(100)-oriented Ge2Pd2Y surface in I4/mmm, 8.4 Å thin film | HSE06 (remark: doubtful: it includes the strain energy of another functional's geometry) | surface energy γ 1.40 J/m2
As3Sc4Te3Y2 in P-1 | PBEsol | atomic volume 23.4 A^3/atom
Ba3Nb2O7 in I4/mmm, substitutional antimony impurity at the niobium site (SbNb), substituted fraction x = 1/4 | r2SCAN | a 4.178 Å | cell parameter along the c axis 21.93 Å | mean dopant-site bond length (CN = 6) 2.281 Å | volumetric strain based on volume per atom 5.525 %
RuB2 in Pmmn | PBEsol | a 2.851 Å | unit cell dimension b 4.622 Å | cell parameter along the c axis 4.024 Å | crystal density 7.682 g/cm3 | mean nearest-neighbor separation 1.928 Å | average distance from B to its 3 nearest neighbors 1.852 Å [lab value: a = 4.645, b = 2.865, c = 4.046 Å (orthorhombic layered, puckered boron honeycomb, powder x-ray diffraction, on the paper's own axes), density = 7.567 g/cm³ (X-ray)]
Mg6S5Se in C2/m, (010) surface, 11.1 Å film | WC | calculated bandgap 1.73 eV
(101)-oriented Co4FeGa5 surface in P4/mmm, 11.1 Å thin film | N12 | net magnetization 0.21 μB per atom
Cd4HgTe6Zn in P1 | HSE06 | crystal density 5.995 g/cm3 | mean nearest-neighbor separation 2.766 Å | a 7.949 Å | unit cell dimension b 7.946 Å | cell parameter along the c axis 7.953 Å | average distance from Hg to its 4 nearest neighbors 2.832 Å
monoclinic C5V6 in C2/m, neutral vacant carbon site (Va_{C}) (site 2 of 3), V-rich case, periodic cell with 33 atoms | HSE06 (remark: doubtful: it includes the strain energy of another functional's geometry) | energy of formation 0.11 eV
chalcopyrite ZnSnAs2 in I-42d, In substituting for Zn, 1 in 8 | HSE06 | calculated widest band gap in the vicinity of the Fermi level 0.474 eV | calculated HOMO-LUMO energy gap ΔEHL 0.000 eV [lab value: undoped ZnSnAs2 (I-42d): band gap = 0.7 eV (polycrystal, thermal gap from Arrhenius slope of high-temperature conductivity)]
(010)-oriented Hf3PTe3 surface in P21/m, 5.7 Å thin film | r²SCAN+SOC (remark: doubtful: it includes the strain energy of another functional's geometry) | surface energy γ 0.99 J/m2
(11-20)-oriented La2RhSe surface in R-3m, 8.2 Å thin film | PBEsol | surface energy γ 1.01 J/m2
OSc4 in Pm-3m, substitutional hafnium impurity at the scandium site (HfSc) (12-fold site), substituted fraction x = 1/32 | r²SCAN+rVV10 | electronic DOS in a window of about ±0.4 eV centered on the Fermi energy 1.344 states/eV per atom
cubic dititanium carbide, substitutional yttrium impurity at the titanium site (YTi), substituted fraction x = 1/32 | HSE06 | substitutional energy 1.87 eV
Cs5F4H in I4/m | PBEsol | stiffness matrix element C33 42.25 GPa | stiffness matrix element C44 7.24 GPa | Poisson's ratio from the Hill-averaged bulk and shear moduli 0.296 | vL (polycrystal) 2.755 km/s | speed of sound (shear waves, polycrystal) 1.484 km/s | θD from the mean sound velocity 164.3 K
HfSiO4 (hafnium silicate) in I41/amd | r2SCAN | a 6.556 Å | cell parameter along the c axis 5.966 Å | crystal density 7.010 g/cm3 | mean nearest-neighbor separation 1.704 Å | shortest interatomic distance 1.624 Å [lab value: a = 6.572, c = 5.963 Å (zircon), density = 6.97 g/cm³ (hafnon (zircon type))]
InSSbSe2 in P3m1 | HLE17 | electron effective mass m* 0.21 mₑ
(110)-oriented PdRhSc2 surface in P4/mmm, 11.3 Å thin film | PBEsol | surface energy γ 1.49 J/m2
ordered Li4OBr0.5Cl1.5 in Amm2 | PBEsol | E_form -1.85 eV per atom
ordered CaY2Hf0.5Ti0.5P4 in C2/m | PET-OMAD-S (machine-learned potential) | E_form -1.38 eV per atom
ClNiO3Sr2 in P4/nmm | HSE06 | net magnetization 0.14 μB per atom
(100)-oriented Cu4Ni4Rh surface in I4/mmm, 7.6 Å thin film | WC | electronic DOS in a window of about ±0.2 eV centered on the Fermi energy 1.238 states/eV per atom | spin polarisation in the vicinity of the Fermi level -49.27 % | largest local spin magnetic moment μ_spin 0.697 Bohr magnetons
Mg3Se2S in Pm | PET-OMAD-S+D3(BJ) (machine-learned potential) | GH 11.95 GPa | Young's modulus (Voigt–Reuss–Hill average) 33.28 GPa | highest Γ-point phonon frequency of the simulation cell 353.3 cm-1 | enthalpy of mixing ΔH_mix from the R3m end members MgSe and MgS 4.746 meV per atom | Poisson's ratio from the Hill-averaged bulk and shear moduli 0.392 | vL (polycrystal) 4.720 km/s
ordered MoS1.5Te0.5 in C2/m, 2D sheet, thickness of 3 layers | r²SCAN+D3(BJ) (remark: doubtful) | ionization potential 4.49 eV
Ag15In4Sn in P4/mmm, neutral vacant indium site (VIn) (site 2 of 2), 40 atoms per supercell, pure elements as reference | LDA (remark: doubtful: it includes the strain energy of another functional's geometry) | energy of formation 1.66 eV
Ni3Ta2 in P4/nmm | OFR2 (remark: doubtful: it includes the strain energy of another functional's geometry) | E_form -0.30 eV per atom
Y4AsP2Sb in Cmmm | BLYP | electronic DOS in a window of about ±0.4 eV centered on the Fermi energy 0.121 states/eV per atom
Br4MgPb in P2/m, substitutional antimony impurity at the lead site (SbPb), substituted fraction x = 1/4 | LDA (remark: doubtful: it includes the strain energy of another functional's geometry) | substitutional energy 2.17 eV
(101)-oriented CaLa2Pt2 surface in P4/mbm, 14.4 Å thin film | r²SCAN+SOC | electron work function 2.81 eV
Al2CO in I-42d, neutral He interstitial, 32-atom cell | N12-SX | calculated widest band gap in the vicinity of the Fermi level 2.760 eV | calculated HOMO-LUMO energy gap ΔEHL 2.760 eV
TaRh3 in R-3m | r2SCAN | θD from the mean sound velocity 471.6 K
AuCu4Sn3 in Pmm2, substitutional silver impurity at the gold site (AgAu), substituted fraction x = 1/4 | r2SCAN | a 4.210 Å | unit cell dimension b 4.990 Å | cell parameter along the c axis 6.877 Å | mean dopant-site bond length (CN = 6) 2.691 Å | volumetric strain based on volume per atom 0.127 %
(010)-oriented MgRb2Se4Zn2 surface in C2/m, 4.0 Å thin film | r2SCAN | electron affinity 2.34 eV